Computed values

Q: What does DFT (PBEsol) give for In₂AlBi₃ (P3m1, no. 156) (with the lattice vectors of In₂AlSb₃)?
A: The density of states within about 0.2 eV of the Fermi level is 0.046 states/eV per atom, the shear modulus (Hill average) is 16.15 GPa, the Young's modulus (Hill average) is 44.27 GPa, the elastic constant C11 is 82.15 GPa, the elastic constant C12 is 46.72 GPa and the elastic constant C13 is 41.86 GPa.

Q: What does DFT (PBE) give for FeSi2 (P4/mmm) (-1.5% uniaxial strain along [100])?
A: The lowest optical phonon at the zone centre (negative if imaginary) is 223.3 cm⁻¹.

Q: What does GFN1-xTB (tight binding) give for MgGa2O4 (R3m)?
A: The volume is 10.8 Å³/atom.

Q: What does r²SCAN+rVV10 give for Se (P3₁21, no. 152) (-1.5% biaxial strain parallel to (0001)) (remark: doubtful)?
A: The hole mass (harmonic mean over directions) is 0.343 m_e.
In experiments on unstrained Se (trigonal, P3121), the hole mass is 1.4 m_e (density-of-states).

Q: What does GFN1-xTB (tight binding) give for Si₇C₃Ge₄ (Imm2, no. 44)?
A: The volume is 17.1 Å³/atom.

Q: What does rigid-ion Morse (force field) give for ordered Ge₀.₂₅Si₀.₇₅O₂ (C2, no. 5) (+1.6% biaxial strain parallel to (001))?
A: The volume is 15.2 Å³/atom.

Q: What does DFT (LDA) give for Cd₃S₂Se (P3m1, no. 156)?
A: The formation energy is -0.63 eV/atom.

Task: estimate the MACE-MPA-0 (machine-learned potential) result for TiTaNbCo₉ (P4mm, no. 99) (-0.8% biaxial strain parallel to (100)).
Answer: energy relative to the unstrained cell 1.396 meV/atom and mean in-plane stress, positive in tension -2.353 GPa

Q: What does PW91 give for Ba₃O₂Te (I4/mmm, no. 139)?
A: The mean electron effective mass is 0.34 m_e.

Q: What does hybrid DFT (HSE06) give for ordered In₀.₂₅Sc₀.₂₅Al₀.₅N (P-42m, no. 111) (with the lattice vectors of InGaAl₂N₄)?
A: The calculated band gap is 3.83 eV.

Q: What does DFT (PBE) give for ordered KSnP₀.₅Sb₀.₅ (P3m1, no. 156)?
A: The volume is 34.1 Å³/atom.

Q: What does MACE-MPA-0 (machine-learned potential) give for ordered Sn₀.₂₅Si₀.₂₅Ge₀.₅ (R3m, no. 160) (+0.8% biaxial strain parallel to (0001))?
A: The energy relative to the unstrained cell is 1.166 meV/atom and the mean in-plane stress, positive in tension is 0.907 GPa.

Task: estimate the EAM (force field) result for PdAu₄ (C2/m, no. 12) (+3% biaxial strain parallel to (010)).
Answer: volume 17.0 Å³/atom

Task: estimate the DFT (PBEsol) result for ordered Hf₀.₅Ti₀.₅O₂ (P-4m2, no. 115).
Answer: formation energy -3.27 eV/atom
Experimentally, HfTiO4 (orthorhombic alpha-PbO2 type, disordered, Pbcn) has a formation enthalpy of -2034 kJ/mol (powder, 298 K, oxide-melt solution calorimetry with tabulated oxide enthalpies).

Q: What does optB88-vdW give for Sr2HfRuO6 (P4/mmm) (+1.5% biaxial strain in the (110) plane)?
A: The density of states within about 0.2 eV of the Fermi level is 0.260 states/eV per atom, the spin polarisation near the Fermi level is -60.82 % and the largest spin moment on one atom is 1.326 μB.

Task: estimate the DFT (PBEsol) result for EuPtGe₃ (I4mm, no. 107).
Answer: density 9.571 g/cm³, mean distance to the nearest neighbour 2.610 Å, lattice constant a 4.444 Å, lattice constant c 9.927 Å and mean distance from the Eu site to its 17 nearest neighbours 3.362 Å
Measurements on it find a = 4.475, c = 10.115 Å (powder X-ray diffraction).